Computed values

According to HSE06, Ca3NSb (P63/mmc) has a cell parameter a of 6.856 Å, a unit cell dimension c of 5.958 Å, a density of 3.506 g cm⁻³ and an average nearest-neighbor distance of 2.556 Å.

At the r2SCAN level, AlGePt6 (I-42m, tetragonal) shows a calculated energy band gap of 0.00 eV.

Experimentally, unstrained GeBi2Te4 (hexagonal, R-3m) has a density of 7.54 g/cm³. Experimentally, unstrained GeBi2Te4 (trigonal, R-3m) has a = 4.323 Å. At the r²SCAN+rVV10 level, GeBi2Te4 (R-3m) (+1.5% uniaxial strain along [1-100]) shows a cell parameter a of 4.379 Å, a unit cell dimension c of 41.72 Å, a density of 7.264 g cm⁻³, an average nearest-neighbor distance of 3.029 Å, a min. Te–1NN distance of 3.001 Å and a d_max from Te to its first coordination shell of 3.267 Å.

Measurements on VS2 (P-3m1) find a highest zone-centre phonon of 390 cm⁻¹ (powder, 5 K, far-infrared absorption in a CsI pellet). According to r²SCAN+D3(BJ), vanadium(IV) sulfide (P63mc, hexagonal) (remark: not the ground state; doubtful; without LO-TO splitting) has a highest phonon wavenumber at q = 0 (without LO–TO splitting) of 458 cm^-1.

At the PBEsol level, AsCdGeSb (Cc, monoclinic) (under biaxial strain of +1% in the (100) plane) shows a d_max from Ge to its first coordination shell of 2.653 Å and a lattice strain perpendicular to the (100) planes of -0.681 %.

According to PBEsol, AlAsBi4Ga4 (R3m, rhombohedral) has a DOS near EF (about ±0.2 eV) of 0.098 states/eV per atom, a G_Hill of 22.60 GPa, an E_VRH of 58.11 GPa, a second-order elastic constant C11 of 78.33 GPa, a second-order elastic constant C12 of 30.73 GPa and a second-order elastic constant C13 of 25.64 GPa.

According to r2SCAN, CGe2 (I-4m2, tetragonal) has a cell parameter a of 3.479 Å, a unit cell dimension c of 14.93 Å, a density of 5.783 g cm⁻³ and an average nearest-neighbor distance of 2.097 Å.

According to optPBE-vdW, SrPb5S6 (C2/m) (remark: doubtful) has an electron band mass of 0.24 mₑ.

At the revPBE0 level, In2N7Sc2Y3 (R3m, rhombohedral) shows a calculated energy band gap of 2.62 eV.

According to r²SCAN+SOC, HfSi2Ta3 (Fmm2, orthorhombic) has an average volume per atom of 16.5 A^3/atom.

At the SevenNet-0 (machine-learned potential) level, AlGa2Ir3 (P4/mmm, tetragonal) (under biaxial strain of +0.75% in the (001) plane) shows an average volume per atom of 14.2 A^3/atom.

According to PET-OMAD-S (machine-learned potential), GaLiPdZr (F-43m, cubic) has a G_Hill of 44.62 GPa, an E_VRH of 118.7 GPa, a second-order elastic constant C11 of 144.4 GPa, a second-order elastic constant C12 of 102.3 GPa, a second-order elastic constant C44 of 73.31 GPa and a ν_VRH of 0.330.

As measured, GaAs (F-43m) has a density of 5.32 g/cm³ (semi-insulating). According to r2SCAN, rock salt gallium monoarsenide (Fm-3m, cubic) has a density of 6.354 g cm⁻³, an average nearest-neighbor distance of 2.664 Å, a cell parameter a of 5.327 Å and an average distance from the As site to its 6 nearest neighbors of 2.664 Å.

According to r²SCAN+rVV10, Mg3Se4Te2Zn3 (P3m1, trigonal) has a calculated energy band gap of 1.49 eV.

At the HSE06 level, CuIr4Ta3 (Pmmm, orthorhombic) shows a bulk modulus of 290 GPa.

At the r2SCAN level, CdGeRu3Si (I4/mmm, tetragonal) shows an E_form of -0.22 eV atom⁻¹.

According to rVV10, MoSe8W3 (P-6m2, hexagonal) (+2.4% (0001) biaxial strain, out-of-plane dimension fixed) has a lowest Γ-point phonon frequency excluding acoustic modes (imaginary reported as negative) of 12.93 cm^-1.

At the SevenNet-0 (machine-learned potential) level, CdHgS4Zn2 (Cm, monoclinic) (P = 6 GPa) (remark: without LO-TO splitting) shows a highest phonon wavenumber at q = 0 (without LO–TO splitting) of 316 cm^-1.

According to MN12-SX, GePbSi4 (Imm2, orthorhombic) has a calculated energy band gap of 0.50 eV.

According to PBE0, InN5Sc3Y (Imm2, orthorhombic) has a calculated energy band gap of 2.30 eV.

At the PBEsol level, Pb2Ge3C (Cm) shows a lowest Γ-point phonon frequency excluding acoustic modes (imaginary reported as negative) of 38.10 cm^-1.

According to LDA, AsB4P3 (P63mc, hexagonal) (remark: doubtful: it includes the strain energy of another functional's geometry) has an energy of mixing ΔE_mix (reference states: BP and BAs, both in space group P63mc) of 7.281 meV/atom.

Measurements on unstrained CdS (greenockite, P63mc) find a band gap of 2.4 eV. According to PBEsol+D3, wurtzite cadmium(II) sulfide (P63mc, hexagonal) (under biaxial strain of +4.5% in the (0001) plane) has a calculated energy band gap of 1.15 eV.

According to PBEsol, BHg2KS2Se2 (Pmn21, orthorhombic) has a G_Hill of 11.51 GPa, an E_VRH of 31.55 GPa, a ν_VRH of 0.370, a polycrystalline longitudinal sound velocity of 3.051 km/s, a speed of sound (shear waves, polycrystal) of 1.386 km/s and a Debye temperature from elastic constants of 162.8 K.